{"compound": "Cd2HfTiO6", "space_group": "R3", "system": "-1.5% uniaxial strain along [0001]", "method": "HSE06", "remark": "doubtful", "orientationally averaged effective hole mass (harmonic average) [m_0]": 1.395}
{"compound": "rubidium potassium copper carbide (RbKCu2C4)", "space_group": "#115", "method": "MGGAC", "remark": "doubtful", "orientationally averaged effective hole mass (harmonic average) [m_0]": 1.189}
{"compound": "wolframite InTaO4", "system": "-1% isotropic strain within the (010) plane", "method": "PBEsol", "orientationally averaged effective hole mass (harmonic average) [m_0]": 2.006, "median photon energy of the optical transitions [eV]": 7.330, "E(ε) − E(0) [meV per atom]": 2.327, "average in-plane stress (tensile positive) [GPa]": -2.849}
{"compound": "C9H5N", "space_group": "#2", "system": "+3% isotropic strain within the (010) plane", "method": "r2SCAN+D3(BJ)", "remark": "doubtful: the cell may not be fully relaxed", "orientationally averaged effective hole mass (harmonic average) [m_0]": 3.364}
{"compound": "LaScAl2O6", "space_group": "P4/mmm", "method": "mBJ", "orientationally averaged effective hole mass (harmonic average) [m_0]": 0.887}
{"compound": "ZnTe", "space_group": "P6422", "system": "-2.4% biaxial strain in the (11-20) plane", "method": "WC", "orientationally averaged effective hole mass (harmonic average) [m_0]": 0.113, "E(ε) − E(0) [meV per atom]": 9.502, "average in-plane stress (tensile positive) [GPa]": -2.452, "experiment": "unstrained ZnTe (F-43m): hole mass = 0.6 m_e (300 K)"}
{"compound": "Ga6AsP5", "space_group": "#21", "method": "r2SCAN", "orientationally averaged effective hole mass (harmonic average) [m_0]": 0.211}
{"compound": "Mg4SSe2Te", "space_group": "#25", "system": "under 2 GPa", "method": "mBJ", "remark": "doubtful", "orientationally averaged effective hole mass (harmonic average) [m_0]": 0.746}
{"compound": "moganite (SiO2)", "system": "+3% strain applied along the [100] axis", "method": "MGGAC", "remark": "doubtful", "orientationally averaged effective hole mass (harmonic average) [m_0]": 3.901}
{"compound": "anti-La2O3-type Mg3N2", "system": "-1.5% isotropic strain within the (11-20) plane", "method": "mBJ", "orientationally averaged effective hole mass (harmonic average) [m_0]": 0.627}
{"compound": "Ca2CO4", "space_group": "#62", "method": "r2SCAN", "remark": "doubtful", "orientationally averaged effective hole mass (harmonic average) [m_0]": 2.204}
{"compound": "strontium niobium oxide (SrNb2O6)", "space_group": "#162", "method": "HSE06", "remark": "doubtful", "orientationally averaged effective hole mass (harmonic average) [m_0]": 1.281}
{"compound": "Ge3SeTe2", "space_group": "P3m1", "method": "rev-vdW-DF2", "orientationally averaged effective hole mass (harmonic average) [m_0]": 0.201, "modulus of rigidity (Hill average) [GPa]": 26.88, "Hill-averaged Young's modulus [GPa]": 65.40, "stiffness matrix element C11 [GPa]": 97.00, "stiffness matrix element C12 [GPa]": 20.50}
{"compound": "BaMgAsO4F", "space_group": "C2/c", "method": "PBEsol", "remark": "doubtful", "orientationally averaged effective hole mass (harmonic average) [m_0]": 2.470}
{"compound": "AlGa3S4Cl4", "space_group": "#8", "method": "r2SCAN+D3(BJ)", "remark": "doubtful", "orientationally averaged effective hole mass (harmonic average) [m_0]": 1.818}
{"compound": "C16H10HgN4O2", "space_group": "#2", "system": "under 4 GPa", "method": "rVV10", "orientationally averaged effective hole mass (harmonic average) [m_0]": 1.215}
{"compound": "Sr2MgSO6", "space_group": "#225", "method": "mBJ", "remark": "doubtful", "orientationally averaged effective hole mass (harmonic average) [m_0]": 1.408}
{"compound": "yavapaiite-type SrGeP2O8", "space_group": "#12", "method": "PBEsol", "remark": "doubtful", "orientationally averaged effective hole mass (harmonic average) [m_0]": 1.925}
{"compound": "cesium lithium uranium oxide (Cs2Li4UO6)", "space_group": "#164", "method": "r2SCAN+D3(BJ)-ATM", "orientationally averaged effective hole mass (harmonic average) [m_0]": 1.480}
{"compound": "K7Ag5Sb4O16", "space_group": "#3", "method": "r2SCAN", "remark": "doubtful", "orientationally averaged effective hole mass (harmonic average) [m_0]": 2.320}
{"compound": "zirconium molybdenum tungsten oxide (ZrMoWO8)", "space_group": "#8", "method": "HSE06", "remark": "doubtful", "orientationally averaged effective hole mass (harmonic average) [m_0]": 1.878}
{"compound": "W3MoSe4Te4", "space_group": "#8", "system": "under uniaxial strain of +2% in the [100] direction, other dimensions fixed", "method": "rev-vdW-DF2", "remark": "doubtful", "orientationally averaged effective hole mass (harmonic average) [m_0]": 0.592}
{"compound": "lutetium scandium oxide (LuScO3)", "space_group": "#161", "method": "r2SCAN", "remark": "doubtful", "orientationally averaged effective hole mass (harmonic average) [m_0]": 1.594}
{"compound": "orthorhombic AgCNS", "method": "PBEsol", "orientationally averaged effective hole mass (harmonic average) [m_0]": 0.772, "median photon energy of the optical transitions [eV]": 5.920}
{"compound": "Sc2GeSe4", "space_group": "#227", "method": "r2SCAN", "orientationally averaged effective hole mass (harmonic average) [m_0]": 0.394, "modulus of rigidity (Hill average) [GPa]": 9.24, "Hill-averaged Young's modulus [GPa]": 26.25, "stiffness matrix element C11 [GPa]": 69.49, "stiffness matrix element C12 [GPa]": 48.52}
{"compound": "beryllium arsenide (BeAs2)", "space_group": "#15", "system": "+0.8% isotropic strain within the (001) plane", "method": "r2SCAN", "orientationally averaged effective hole mass (harmonic average) [m_0]": 0.192, "E(ε) − E(0) [meV per atom]": 1.069, "average in-plane stress (tensile positive) [GPa]": 1.144}
{"compound": "Ge6H16O4P2", "space_group": "P-1", "method": "rVV10", "orientationally averaged effective hole mass (harmonic average) [m_0]": 1.460, "modulus of rigidity (Hill average) [GPa]": 5.02, "Hill-averaged Young's modulus [GPa]": 13.32, "Voigt-Reuss-Hill Poisson ratio ν_VRH": 0.326}
{"compound": "orthorhombic perovskite KNbO3", "system": "[001]–[100] shear strain: +1.5%", "method": "mBJ", "remark": "doubtful", "orientationally averaged effective hole mass (harmonic average) [m_0]": 1.950}
{"compound": "SeO3", "space_group": "#114", "system": "under 2 GPa", "method": "LAK", "remark": "doubtful", "orientationally averaged effective hole mass (harmonic average) [m_0]": 6.526}
{"compound": "Be2Zn3S5", "space_group": "R3m", "method": "PBEsol", "orientationally averaged effective hole mass (harmonic average) [m_0]": 0.483}
{"compound": "2H-CuAlO2", "method": "SCAN+rVV10", "remark": "doubtful", "orientationally averaged effective hole mass (harmonic average) [m_0]": 4.955, "experiment": "CuAlO2 (delafossite 3R, R-3m): hole mass = 0.6 m_e (single crystal, in the basal plane, 300 K, ARPES)"}
{"compound": "Mg6Te5Se", "space_group": "#12", "system": "-1.2% strain applied along the [010] axis", "method": "PBEsol", "orientationally averaged effective hole mass (harmonic average) [m_0]": 0.321, "E(ε) − E(0) [meV per atom]": 0.962, "applied uniaxial stress (σ > 0 for tension) [GPa]": -1.024}